Computed values

At the r²SCAN level, Al3Ni2 [R-3m, no. 166] (+1% uniaxial deformation along [0001]) shows a calculated band gap of 0.0 eV.
According to WC, ordered Hf0.25Ti0.75O2 [Cmmm, no. 65] (+1.5% (010) biaxial strain) has a calculated band gap of 1.9 eV.
At the HSE06@PBE level, cubic perovskite barium zirconate (+2.4% uniaxial deformation along [111]) shows a calculated band gap of 4.9 eV. In the lab, unstrained BaZrO3 (cubic perovskite, Pm-3m) shows a band gap of 4.8 eV (powder, UV-visible spectroscopy).
At the GW (G0W0@PBE) level, Sc2InGaO6 [P-3m1] shows a calculated band gap of 3.5 eV.